With GFN1-xTB (tight binding), we obtain for NiCu8 (space group I4/mmm) an elastic stiffness constant C44 of 24.30 GPa, a Poisson's ratio (Hill) of 0.383, a longitudinal acoustic velocity (polycrystalline average) of 3.600 km s⁻¹, a vt (polycrystal) of 1.571 km s⁻¹ and a θD from the mean sound velocity of 220.8 K. Calculations on hexagonal zirconium monoxide (space group P-62m) with DFT-r2SCAN yield a mean atomic volume of 12.9 Å^3/atom. As measured, ZrO (Fm-3m) has a volume of 12.33 Å³/atom (diffraction). Calculations on LuRhF6 (space group R-3) with DFT-HSE06 (remark: doubtful: it relaxed to a cell whose proportions differ from the given one's by over 8%; without LO-TO splitting) yield a highest-frequency Γ mode without LO–TO splitting of 649 cm^-1. Calculations on KLiPdCl6 (space group P312) ((11-20) in-plane biaxial strain of -2.4%) with DD-RSH-CAM yield a computed VBM–CBM gap of 4.11 eV. Calculations on ordered Cs0.25Rb0.25Li0.5Br0.75Cl0.25 (space group Amm2) with DFT-PBEsol yield a conduction-band effective mass of 0.38 m0. Calculations on LiCaZn4Ga2Al2 (space group C222) with MACE-MPA-0 (machine-learned potential) yield a VRH shear modulus G of 23.50 GPa, a Hill Young's modulus EH of 61.54 GPa, a highest phonon frequency at q = 0 for the cell used in the calculation of 238.6 cm^-1, a Poisson's ratio (Hill) of 0.309, a longitudinal acoustic velocity (polycrystalline average) of 4.377 km s⁻¹ and a vt (polycrystal) of 2.299 km s⁻¹. Calculations on cadmium orthosilicate (Cd2SiO4) (space group I-42d) with PBEsol+D3(BJ) yield a computed VBM–CBM gap of 1.58 eV. Calculations on Co2Ge2Si (space group P-3m1) with DFT-r2SCAN yield a ρλ figure of merit for c-axis transport of 17.33 10⁻¹⁶ Ω m².